DFT results

With r2SCAN+rVV10, we obtain for cubic ZrV4W (F-43m) a computed Eg of 0.00 eV.
With DFT-HSE06, we obtain for Ga (P-1) a computed Eg of 0.00 eV. As measured, Ga (Cmce) has a band gap of 0 eV (a metal, no gap).
With DFT-HSE06, we obtain for TaAl3 (P4/mmm) a computed Eg of 0.00 eV. In the lab, TaAl3 (I4/mmm) shows a band gap of 0 eV (metallic, no gap).
With DD-r2SCANH, we obtain for tetragonal Ba2ZrSnO6 (P4/mmm) a computed Eg of 4.87 eV. Experimentally, BaZr0.5Sn0.5O3 (alloy, Pm-3m) has a band gap of 4.2 eV (UV-vis diffuse reflectance at room temperature).
Calculations on cubic Sc4RuIr3 (Im-3m) with LDA (VWN) yield a computed Eg of 0.00 eV.
Calculations on tetragonal PdNi2Al (P4/mmm) (2.5 GPa) with DFT-HSE06 yield a computed Eg of 0.00 eV.
With HSE12s, we obtain for tetragonal TaNi2Cu (I-4m2) (at the lattice parameters of ZrNi2Cu) a computed Eg of 0.00 eV.
Calculations on orthorhombic SiH3Br (Cmc21) (4 GPa) with HSE06+D3 yield a computed Eg of 5.47 eV.
With DFT-HSE06, we obtain for orthorhombic BaCaZnSe3 (Cmcm) a computed Eg of 2.79 eV.
With DFT (LDA), we obtain for tetragonal Co2HfSi2 (I4/mmm) (-3% equibiaxial strain in (100)) a computed Eg of 0.00 eV.
With SOGGA, we obtain for CsZnBiBr6 (P312) a computed Eg of 3.37 eV.
Calculations on InAl5PAs5 (Pmm2) (at 4 GPa) with DFT-PBEsol yield a computed Eg of 1.11 eV.
With DFT-HSE06, we obtain for D03 Fe3Ge (uniaxial [111] strain of +2.4%) a computed Eg of 0.00 eV.
Calculations on orthorhombic Zn2PtO4 (Cmmm) with DFT (LDA) yield a computed Eg of 1.14 eV.
With HSE12s, we obtain for tetragonal YAgS2 (P-421m) a computed Eg of 2.29 eV.
With DFT-HSE06, we obtain for tetragonal Ge2SiC (P-4m2) (3 GPa) a computed Eg of 0.00 eV.